Calculated properties

With GGA-PBE, we obtain for ordered Sn0.5Ge0.25Si0.25 [No. 160] (remark: doubtful) an arithmetic mean of the Voigt and Reuss shear moduli of 30.92 GPa, a modulus of elasticity (Hill average) of 76.96 GPa, a single-crystal elastic constant C11 of 95.72 GPa, a single-crystal elastic constant C12 of 31.29 GPa, a single-crystal elastic constant C13 of 23.78 GPa and a single-crystal elastic constant C33 of 102.9 GPa.

Calculations on PbSi2N4 [Pm] with GFN1-xTB (tight binding) yield an arithmetic mean of the Voigt and Reuss shear moduli of 56.93 GPa, a modulus of elasticity (Hill average) of 148.0 GPa and a highest zone-center phonon frequency of the computed cell of 859.7 cm⁻¹.

Calculations on GaSc2AlO6 [R3] with MACE-MPA-0 (machine-learned potential) yield an arithmetic mean of the Voigt and Reuss shear moduli of 87.38 GPa, a modulus of elasticity (Hill average) of 224.7 GPa, a single-crystal elastic constant C11 of 336.1 GPa, a single-crystal elastic constant C12 of 156.0 GPa, a single-crystal elastic constant C13 of 97.03 GPa and a single-crystal elastic constant C33 of 240.9 GPa.

With PET-OMat-S (machine-learned potential), we obtain for FeCoB2 [Pmn21] an arithmetic mean of the Voigt and Reuss shear moduli of 139.4 GPa and a modulus of elasticity (Hill average) of 357.9 GPa.

Calculations on Ba4CdSnAs4 [No. 8] with GGA-PBEsol (remark: doubtful) yield an arithmetic mean of the Voigt and Reuss shear moduli of 15.97 GPa, a modulus of elasticity (Hill average) of 41.39 GPa, a Voigt-Reuss-Hill Poisson ratio ν_VRH of 0.296, a polycrystalline longitudinal sound velocity of 3.138 km s⁻¹, an isotropic aggregate VS of 1.690 km s⁻¹ and a θD from the mean sound velocity of 176.8 K.

Calculations on Cd2Hg4S3Te3 [No. 156] with GGA-PBEsol (remark: doubtful) yield an arithmetic mean of the Voigt and Reuss shear moduli of 13.13 GPa, a modulus of elasticity (Hill average) of 36.13 GPa, a single-crystal elastic constant C11 of 68.72 GPa, a single-crystal elastic constant C12 of 40.83 GPa, a single-crystal elastic constant C13 of 34.36 GPa and a single-crystal elastic constant C33 of 79.79 GPa.

With GGA-PBE, we obtain for LiGaSe2 [No. 160] (remark: doubtful) an arithmetic mean of the Voigt and Reuss shear moduli of 13.26 GPa, a modulus of elasticity (Hill average) of 34.96 GPa, a single-crystal elastic constant C11 of 62.97 GPa, a single-crystal elastic constant C12 of 33.02 GPa, a single-crystal elastic constant C13 of 15.52 GPa and a single-crystal elastic constant C33 of 44.51 GPa.

Calculations on ordered LiAl0.25Ga0.75O2 [No. 1] with SevenNet-l3i5 (machine-learned potential) yield an arithmetic mean of the Voigt and Reuss shear moduli of 46.90 GPa, a modulus of elasticity (Hill average) of 118.9 GPa, a highest zone-center phonon frequency of the computed cell of 730.1 cm⁻¹, an excess enthalpy over a mechanical mixture of Pna21 LiGaO2 and Pna21 LiAlO2 of 2.474 meV atom⁻¹, a Voigt-Reuss-Hill Poisson ratio ν_VRH of 0.267 and a polycrystalline longitudinal sound velocity of 6.331 km s⁻¹.

With PET-OMat-S (machine-learned potential), we obtain for ordered SnSe0.25S1.75 [No. 160] an arithmetic mean of the Voigt and Reuss shear moduli of 25.50 GPa, a modulus of elasticity (Hill average) of 62.29 GPa, a highest zone-center phonon frequency of the computed cell of 301.3 cm⁻¹ and an excess enthalpy over a mechanical mixture of Fd-3m SnS2 and Fd-3m SnSe2 of 3.311 meV atom⁻¹.

With MACE-MPA-0 (machine-learned potential), we obtain for ordered GaAl0.75In0.25O3 [No. 146] an arithmetic mean of the Voigt and Reuss shear moduli of 93.46 GPa, a modulus of elasticity (Hill average) of 242.7 GPa, a highest zone-center phonon frequency of the computed cell of 696.0 cm⁻¹, an excess enthalpy over a mechanical mixture of R-3 GaAlO3 and R-3 GaInO3 of 32.48 meV atom⁻¹, a Voigt-Reuss-Hill Poisson ratio ν_VRH of 0.298 and a polycrystalline longitudinal sound velocity of 7.617 km s⁻¹.

With MACE-MPA-0+D3(BJ) (machine-learned potential), we obtain for ordered Hf0.25Zr0.75PI [No. 156] an arithmetic mean of the Voigt and Reuss shear moduli of 15.39 GPa, a modulus of elasticity (Hill average) of 38.45 GPa, a single-crystal elastic constant C11 of 99.39 GPa, a single-crystal elastic constant C12 of 27.71 GPa, a single-crystal elastic constant C13 of 5.76 GPa and a single-crystal elastic constant C33 of 21.23 GPa.

With GGA-PBEsol, we obtain for In2AlGaP2As2 [Fmm2] an arithmetic mean of the Voigt and Reuss shear moduli of 35.69 GPa, a modulus of elasticity (Hill average) of 91.30 GPa, an excess enthalpy over a mechanical mixture of Pmm2 InGaPAs and Pmm2 InAlPAs of 1.053 meV atom⁻¹, a Voigt-Reuss-Hill Poisson ratio ν_VRH of 0.279, a Vickers hardness (empirical model) of 5.389 GPa and a polycrystalline longitudinal sound velocity of 4.999 km s⁻¹.

With PET-MAD-S 1.6 (machine-learned potential), we obtain for ordered Mg0.75Zn0.25Se [No. 166] an arithmetic mean of the Voigt and Reuss shear moduli of 36.98 GPa, a modulus of elasticity (Hill average) of 94.04 GPa, a single-crystal elastic constant C11 of 122.3 GPa, a single-crystal elastic constant C12 of 45.71 GPa, a single-crystal elastic constant C13 of 37.77 GPa and a single-crystal elastic constant C33 of 130.3 GPa.

With SevenNet-l3i5 (machine-learned potential), we obtain for YNiRh4 [Cmmm] an arithmetic mean of the Voigt and Reuss shear moduli of 62.15 GPa, a modulus of elasticity (Hill average) of 167.3 GPa, a highest zone-center phonon frequency of the computed cell of 265.2 cm⁻¹, a Voigt-Reuss-Hill Poisson ratio ν_VRH of 0.346, a polycrystalline longitudinal sound velocity of 5.327 km s⁻¹ and an isotropic aggregate VS of 2.584 km s⁻¹.

With GGA-PBEsol, we obtain for Cs2LiGaHF5 [No. 8] an arithmetic mean of the Voigt and Reuss shear moduli of 10.20 GPa, a modulus of elasticity (Hill average) of 26.76 GPa, a highest zone-center phonon frequency of the computed cell of 1695 cm⁻¹, an excess enthalpy over a mechanical mixture of P-3m1 Cs2LiGaF6 and P-3m1 Cs2LiGaH6 of -17.04 meV atom⁻¹, a Voigt-Reuss-Hill Poisson ratio ν_VRH of 0.311 and a polycrystalline longitudinal sound velocity of 2.926 km s⁻¹.

With PET-MAD-S 1.6 (machine-learned potential), we obtain for ordered Cd0.6Hg0.4S0.2Te0.8 [No. 8] an arithmetic mean of the Voigt and Reuss shear moduli of 12.75 GPa, a modulus of elasticity (Hill average) of 34.60 GPa, a highest zone-center phonon frequency of the computed cell of 253.7 cm⁻¹, an excess enthalpy over a mechanical mixture of Imm2 Hg5STe4 and Imm2 Cd5STe4 of 5.001 meV atom⁻¹, a Voigt-Reuss-Hill Poisson ratio ν_VRH of 0.357 and a polycrystalline longitudinal sound velocity of 2.989 km s⁻¹.

With PET-OMat-S (machine-learned potential), we obtain for ordered In0.6Ga0.4P0.4As0.6 [No. 44] an arithmetic mean of the Voigt and Reuss shear moduli of 31.80 GPa, a modulus of elasticity (Hill average) of 80.20 GPa, a highest zone-center phonon frequency of the computed cell of 313.3 cm⁻¹, an excess enthalpy over a mechanical mixture of Imm2 Ga5P2As3 and Imm2 In5P2As3 of 19.07 meV atom⁻¹, a Voigt-Reuss-Hill Poisson ratio ν_VRH of 0.261 and a Vickers hardness (empirical model) of 4.802 GPa.

With MACE-MPA-0 (machine-learned potential), we obtain for Sn3CSi12 [No. 156] an arithmetic mean of the Voigt and Reuss shear moduli of 33.71 GPa, a modulus of elasticity (Hill average) of 86.77 GPa, a single-crystal elastic constant C11 of 114.1 GPa, a single-crystal elastic constant C12 of 52.51 GPa, a single-crystal elastic constant C13 of 34.52 GPa and a single-crystal elastic constant C33 of 140.0 GPa.

With MACE-MPA-0 (machine-learned potential), we obtain for Ba2SiGeO6 [P21] an arithmetic mean of the Voigt and Reuss shear moduli of 26.16 GPa, a modulus of elasticity (Hill average) of 67.04 GPa, a highest zone-center phonon frequency of the computed cell of 955.8 cm⁻¹, an excess enthalpy over a mechanical mixture of P212121 BaGeO3 and P212121 BaSiO3 of 2.497 meV atom⁻¹, a Voigt-Reuss-Hill Poisson ratio ν_VRH of 0.281 and a polycrystalline longitudinal sound velocity of 4.361 km s⁻¹.

With EAM (force field), we obtain for FeCo2Ni2Pd3 [No. 6] an arithmetic mean of the Voigt and Reuss shear moduli of 52.20 GPa, a modulus of elasticity (Hill average) of 141.7 GPa, a highest zone-center phonon frequency of the computed cell of 269.1 cm⁻¹ and an excess enthalpy over a mechanical mixture of Pm FeCo2Ni5 and Pm FeCo2Pd5 of 26.42 meV atom⁻¹.

Calculations on zinc-blende GaAs [F-43m] with GGA-PBEsol yield an arithmetic mean of the Voigt and Reuss shear moduli of 41.83 GPa, a modulus of elasticity (Hill average) of 104.9 GPa, a single-crystal elastic constant C11 of 110.3 GPa, a single-crystal elastic constant C12 of 51.60 GPa, a single-crystal elastic constant C44 of 53.06 GPa and a Voigt-Reuss-Hill Poisson ratio ν_VRH of 0.254. Experimentally, it has a shear modulus of 46.6 GPa, a Young's modulus of 116 GPa, a C11 of 122.1 GPa (zincblende), a C12 of 53.8 GPa (zincblende, 300 K, recommended value), a C44 of 59.8 GPa (300 K) and a Poisson's ratio of 0.29 (sphalerite).

Calculations on PdNi [No. 59] with EAM (force field) yield an arithmetic mean of the Voigt and Reuss shear moduli of 43.73 GPa, a modulus of elasticity (Hill average) of 120.1 GPa, a Voigt-Reuss-Hill Poisson ratio ν_VRH of 0.373, a polycrystalline longitudinal sound velocity of 4.551 km s⁻¹, an isotropic aggregate VS of 2.048 km s⁻¹ and a θD from the mean sound velocity of 291.3 K.

With rigid-ion Morse (force field), we obtain for MgZnSnO4 [No. 74] an arithmetic mean of the Voigt and Reuss shear moduli of 49.46 GPa, a modulus of elasticity (Hill average) of 133.9 GPa, a highest zone-center phonon frequency of the computed cell of 837.0 cm⁻¹, an excess enthalpy over a mechanical mixture of Fd-3m Zn2SnO4 and Fd-3m Mg2SnO4 of 0.900 meV atom⁻¹, a Voigt-Reuss-Hill Poisson ratio ν_VRH of 0.354 and a polycrystalline longitudinal sound velocity of 6.219 km s⁻¹.

Calculations on chalcopyrite BeGeAs2 with GGA-PBE yield an arithmetic mean of the Voigt and Reuss shear moduli of 51.80 GPa, a modulus of elasticity (Hill average) of 124.5 GPa, a single-crystal elastic constant C11 of 120.3 GPa, a single-crystal elastic constant C12 of 44.97 GPa, a single-crystal elastic constant C13 of 43.03 GPa and a single-crystal elastic constant C33 of 122.7 GPa.